## SrPbO₂ (P4/mmm)
PBE results
m_e*: 0.12 m₀

## Sn₂Si₄C₅Ge (P3m1), biaxially strained by +1.2% in the (101̄0) plane
PBEsol results
mean atomic volume: 13.9 Å³ per atom

## InGa3TeSe3 (P3m1)
r²SCAN+D4 results
lowest zone-center optical phonon frequency (negative if imaginary): 16.37 1/cm

## AlN, (0001) biaxial strain, ε_∥ = +3.6%, ε_⊥ = 0
r²SCAN results
remark: without LO-TO splitting
top zone-centre optical mode: 697 1/cm
experimental value: AlN (F-43m): highest zone-centre phonon 646 cm⁻¹ (film, infrared spectroscopic ellipsometry)

## ScNi2 (Fd-3m)
PBEsol results
computed band-gap energy: 0.00 eV

## InAlPSb (P4̄m2)
TPSS results
remark: doubtful: the gap is so narrow that the bands may be inverted
m_e*: 0.05 m₀

## B2 NiAl, -2% uniaxial strain parallel to [111]
EAM (force field) results
mean atomic volume: 11.2 Å³ per atom
experimental value: unstrained NiAl (Pm-3m): volume 11.96 Å³/atom (diffraction)

## TiSTe (P6₃mc)
PBE+D3(BJ) results
computed band-gap energy: 0.00 eV

## BaCo₂ZrO₆ (P4/mmm)
WC results
remark: doubtful
N(E) within ~0.2 eV of E_F: 0.454 states/eV per atom

## Cu2O (Pn-3m), +1.5% shear strain between [001] and [110]
rigid-ion Morse (force field) results
E_strain: 0.180 meV per atom
shear component of the stress tensor: 0.286 GPa

## Ga₃AlAs₄ (P3m1), +3.6% uniaxial strain parallel to [0001]
SevenNet-0+D3(BJ) (machine-learned potential) results
remark: without LO-TO splitting
top zone-centre optical mode: 302 1/cm

## TlTi5Se8 (C2/m), at 3 GPa
PW91 results
N(E) within ~0.4 eV of E_F: 0.683 states/eV per atom

## Pd₆GeSi₂ (P6̄)
PBE results
formation enthalpy: -0.65 eV atom⁻¹

## MgCdS₂ (R3m), biaxially strained by -1% in the (0001) plane
PET-OMat-S (machine-learned potential) results
E_strain: 1.407 meV per atom
average of the two in-plane principal stresses (tension taken as positive): -0.946 GPa

## Na₄MgMn₃F₁₂ (Cmmm)
PBE+U results
magnetic moment per atom: 0.25 μ_B/atom

## CaCl2-type CaBr2 (Pnnm)
PBE+D3(BJ) results
remark: without LO-TO splitting
top zone-centre optical mode: 213 1/cm

## TlLiOS (P4/nmm)
vdW-DF-cx results
remark: doubtful
N(E) within ~0.2 eV of E_F: 0.136 states/eV per atom

## KLaRu2O6 (P4/mmm), +4.5% shear strain between [100] and [001]
MACE-MPA-0 (machine-learned potential) results
E_strain: 4.937 meV per atom
shear component of the stress tensor: 2.746 GPa

## TiTaSiGe (Pmmn), biaxially strained by +1.2% in the (100) plane
r²SCAN results
distance from silicon to the furthest atom in its first coordination sphere: 3.006 Å
out-of-plane strain ε_⊥ for the (100) orientation: -0.982 %

## ZrTaCSi (R3m)
MACE-MPA-0 (machine-learned potential) results
C44: 44.55 GPa
Poisson's ratio from the Hill-averaged bulk and shear moduli: 0.332
longitudinal sound speed in the polycrystalline material: 4.761 km s⁻¹
v_t (polycrystal): 2.387 km s⁻¹
Debye temperature derived from elastic moduli: 323.0 K

## GeSi₅C₅Sn (R3), biaxially strained by -2% in the (0001) plane
PBEsol results
computed band-gap energy: 1.74 eV

## BaTaO3 (Pm-3m), +1.5% biaxial strain in the (111) plane
PBE results
unit-cell parameter a: 4.142 Å
mass density: 8.563 g/cc
average nearest-neighbour interatomic distance: 2.237 Å
minimum distance from Ba to its nearest neighbors: 2.901 Å
distance from barium to the furthest atom in its first coordination sphere: 2.957 Å
out-of-plane strain ε_⊥ for the (111) orientation: -1.415 %

## V3TaNb2C6 (P-6)
PBEsol results
unit-cell parameter a: 5.140 Å
unit-cell parameter c: 5.791 Å
mass density: 7.413 g/cc
average nearest-neighbour interatomic distance: 2.038 Å
minimum distance from Ta to its nearest neighbors: 2.225 Å
distance from tantalum to the furthest atom in its first coordination sphere: 2.225 Å

## Nb₄CN₂ (I4/mmm), biaxially strained by +1.5% in the (001) plane
PBE results
mean atomic volume: 12.5 Å³ per atom

## Rb3Au3Sb2 (R-3m), -2.25% uniaxial strain along [0001], other dimensions held
PBE results
average nearest-neighbour interatomic distance: 3.055 Å
minimum distance from Sb to its nearest neighbors: 2.677 Å
distance from antimony to the furthest atom in its first coordination sphere: 2.677 Å

## KHg₂ (Imma), -1.2% uniaxial strain parallel to [100]
PBEsol results
N(E) within ~0.2 eV of E_F: 0.509 states/eV per atom

## Al₆P₂As₃Sb (Cm), uniaxial ε_[001] = +1.6%, ε_⊥ = 0
PBE+D3(BJ) results
reciprocal of the direction-averaged inverse hole effective mass: 0.280 m₀

## TiPt2Pd (P4mm), on the lattice of TiCo2Pd
SCAN results
remark: doubtful
magnetic moment per atom: 0.10 μ_B/atom

## MnRu₂Al (I4/mmm), (001) biaxial strain, ε_∥ = -3%, ε_⊥ = 0
PBEsol results
average nearest-neighbour interatomic distance: 2.504 Å
minimum distance from Al to its nearest neighbors: 2.504 Å
distance from aluminum to the furthest atom in its first coordination sphere: 2.504 Å

## In₄Ga₂P₃As₃ (Cm)
HSE06 results
computed minimum direct energy gap: 1.260 eV

## LN-type ZnSnO₃
PBEsol results
mass density: 6.861 g/cc
average nearest-neighbour interatomic distance: 2.008 Å
unit-cell parameter a: 5.273 Å
unit-cell parameter c: 13.99 Å
experimental value: a = 5.262, c = 14.003 Å (powder)

## InGa₂PAs₂ (P3m1), uniaxial ε_[11̄00] = -3.6%, ε_⊥ = 0
CHGNet 0.3.0 (machine-learned potential) results
E_strain: 6.683 meV per atom
tension-positive uniaxial stress: -2.529 GPa